Simulation summary

MnCr2TiSe6 (R3), Zn substituting for Cr (site 1 of 2), 1 in 6 | DFT-r2SCAN | total spin moment per cell 1 μB | highest spin moment of any atom 4.170 μB
BRu2Si2Y2 (C2/m) | r2SCAN+D3(BJ)-ATM | density of states within about 0.4 eV of the Fermi energy 0.391 states/eV per atom
chalcopyrite P2SiZn (I-42d) | DFT-r2SCAN | B0 94 GPa; vs experiment: bulk modulus 97.5 GPa (powder)
Ba2O6SrTa (P21/c), F replacing O (site 2 of 3), 1 in 24 | DFT-PBEsol | substitution energy E_sub -3.47 eV
Ag3Br3Cl2 (Cm) | TM (remark: doubtful: it includes the strain energy of another functional's geometry) | formation energy referenced to the C2/m phases of Ag3Cl5 and Ag3Br5 2.604 meV/atom
RuRhAl2 (Fm-3m), neutral Al-on-Rh antisite, 32-atom cell | DFT-PBEsol (remark: doubtful) | density of states within about 0.4 eV of the Fermi energy 0.248 states/eV per atom
Zn3HgS4 (P63mc) | Stillinger-Weber (force field) | formation energy referenced to the P63mc phases of ZnS and HgS 7.703 meV/atom
AlIn2N3 (P3m1), neutral Al monovacancy (site 1 of 2), 36-atom cell | DFT-r2SCAN | total spin moment per cell 3.002 μB | highest spin moment of any atom 0.542 μB
Cu3MnO4 (Fmmm) | SevenNet-l3i5 (machine-learned potential) | shear sound speed (polycrystalline) 1.985 km s⁻¹ | Debye temperature derived from elastic moduli 296.1 K
zinc-blende BeTe, As replacing Be, 1 in 27 | DFT-r2SCAN | cell parameter a 5.693 Å | average bond length at the dopant site (4 nearest neighbors) 2.772 Å | relative change in volume per atom 1.836 %
AlMg2Zn2(100) slab (P4/mbm), 9.9 Å film | DFT-HSE06 (remark: doubtful: it includes the strain energy of another functional's geometry) | surface energy 0.97 J/m^2
Au7Ag2 (P-31m), neutral Ag vacancy, 27-atom cell | HISS (remark: doubtful) | density of states within about 0.4 eV of the Fermi energy 0.285 states/eV per atom